{"formula": "GeC7", "sg": "P-43m", "xc": "DFT-PBE", "VRH Poisson's ratio": 0.137, "Vickers hardness (empirical model) [GPa]": 46.06, "vL (polycrystal) [km/s]": 12.73, "speed of sound (shear waves, polycrystal) [km/s]": 8.253, "Debye temperature from elastic constants [K]": 1392}
{"formula": "cubic perovskite caesium lead triiodide", "xc": "RPBE", "VRH Poisson's ratio": 0.293, "vL (polycrystal) [km/s]": 2.173, "speed of sound (shear waves, polycrystal) [km/s]": 1.177, "Debye temperature from elastic constants [K]": 101.9}
{"formula": "trigonal Sc2CS", "sg": "P3m1, no. 156", "xc": "DFT-PBEsol", "VRH Poisson's ratio": 0.391, "vL (polycrystal) [km/s]": 6.186, "speed of sound (shear waves, polycrystal) [km/s]": 2.614, "Debye temperature from elastic constants [K]": 327.2}
{"formula": "cubic GdNiSb", "xc": "DFT-PBEsol", "VRH Poisson's ratio": 0.253, "vL (polycrystal) [km/s]": 4.418, "speed of sound (shear waves, polycrystal) [km/s]": 2.541, "Debye temperature from elastic constants [K]": 304.9}
{"formula": "sulvanite copper niobium sulfide", "xc": "DFT-PBE", "VRH Poisson's ratio": 0.255, "vL (polycrystal) [km/s]": 4.234, "speed of sound (shear waves, polycrystal) [km/s]": 2.428, "Debye temperature from elastic constants [K]": 289.9}
{"formula": "V4CN3", "sg": "Pm-3m", "case": "at 7.5 GPa", "xc": "DFT-PBEsol", "VRH Poisson's ratio": 0.262, "vL (polycrystal) [km/s]": 10.10, "speed of sound (shear waves, polycrystal) [km/s]": 5.733, "Debye temperature from elastic constants [K]": 936.1}
{"formula": "cubic SiC (carborundum)", "sg": "F-43m, no. 216", "case": "lattice parameters set to GeC values", "xc": "DFT-PBEsol", "VRH Poisson's ratio": 0.044, "vL (polycrystal) [km/s]": 10.75, "speed of sound (shear waves, polycrystal) [km/s]": 7.423, "Debye temperature from elastic constants [K]": 1052, "measured": "unstrained SiC (3C, F-43m): Debye temperature 1200 K (300 K); unstrained SiC (beta, F-43m): Poisson's ratio 0.16 (ceramic, sintered, about 93% dense); unstrained SiC (cubic, F-43m): longitudinal speed of sound 11.2 km/s; unstrained SiC (phase not stated): transverse speed of sound 7.22 km/s (ceramic, sintered, high density plate, ultrasound)"}
{"formula": "FeSi-type RuSi", "sg": "P213", "xc": "DFT-PBE", "VRH Poisson's ratio": 0.284, "vL (polycrystal) [km/s]": 6.712, "speed of sound (shear waves, polycrystal) [km/s]": 3.684, "Debye temperature from elastic constants [K]": 515.1}
{"formula": "cubic aluminium antimonide", "xc": "DFT-PBE", "VRH Poisson's ratio": 0.257, "Vickers hardness (empirical model) [GPa]": 4.341, "vL (polycrystal) [km/s]": 4.638, "speed of sound (shear waves, polycrystal) [km/s]": 2.654, "Debye temperature from elastic constants [K]": 281.7, "measured": "Poisson's ratio 0.33 (zincblende), Knoop hardness 4 GPa, longitudinal speed of sound 4.91 km/s, transverse speed of sound 2.84 km/s, Debye temperature 292 K (referred to 0 K)"}
{"formula": "MgO", "sg": "Fm-3m", "xc": "DFT-r2SCAN", "VRH Poisson's ratio": 0.182, "vL (polycrystal) [km/s]": 9.900, "speed of sound (shear waves, polycrystal) [km/s]": 6.175, "Debye temperature from elastic constants [K]": 965.8, "measured": "Poisson's ratio 0.18 (298 K), longitudinal speed of sound 9.707 km/s (rock salt, 300 K, Hill average of single-crystal elastic constants, ultrasonic pulse), transverse speed of sound 6.03 km/s, Debye temperature 940 K (from elastic constants, low-temperature limit)"}
{"formula": "cubic Li2Y", "sg": "Fd-3m, no. 227", "case": "lattice parameters set to Li2Ca values", "xc": "DFT (LDA)", "VRH Poisson's ratio": 0.287, "vL (polycrystal) [km/s]": 3.396, "speed of sound (shear waves, polycrystal) [km/s]": 1.854, "Debye temperature from elastic constants [K]": 209.0}
{"formula": "rock-salt indium mononitride", "sg": "Fm-3m, no. 225", "xc": "DFT-PBE", "VRH Poisson's ratio": 0.251, "vL (polycrystal) [km/s]": 5.910, "speed of sound (shear waves, polycrystal) [km/s]": 3.408, "Debye temperature from elastic constants [K]": 478.6, "measured": "InN (P63mc): Debye temperature 674 K (300 K)"}